Calculated properties

Formula; Symmetry; experiment; Theory; Result
Ba₃ZrHf₂O₉ (barium zirconium hafnium oxide); P4/mmm, #123; -; MACE-MPA-0 (machine-learned potential); elastic tensor component C44 85.35 GPa
Sn₂GePb₂; R3m, #160; -; MACE-MPA-0 (machine-learned potential); elastic tensor component C44 7.18 GPa
hexagonal gallium nitride; -; C44 105 GPa (wurtzite), Poisson's ratio 0.183 (298 K), microindentation hardness 10.2 GPa (wurtzite), longitudinal speed of sound 8 km/s (wurtzite), transverse speed of sound 4.444 km/s (single crystal, average of measured single-crystal elastic constants), Debye temperature 600 K (298 K); PET-MAD-S 1.6 (machine-learned potential); "elastic tensor component C44 94.10 GPa; Voigt-Reuss-Hill Poisson ratio ν_VRH 0.257; Vickers hardness (empirical model) 16.52 GPa; polycrystalline longitudinal sound velocity 7.396 km/s; polycrystalline shear wave velocity 4.230 km/s; θ_D from the mean sound velocity 622.2 K"
ZrP; Fm-3m; -; PBE; "elastic tensor component C44 50.51 GPa; Voigt-Reuss-Hill Poisson ratio ν_VRH 0.258; polycrystalline longitudinal sound velocity 6.715 km/s; polycrystalline shear wave velocity 3.833 km/s; θ_D from the mean sound velocity 479.6 K"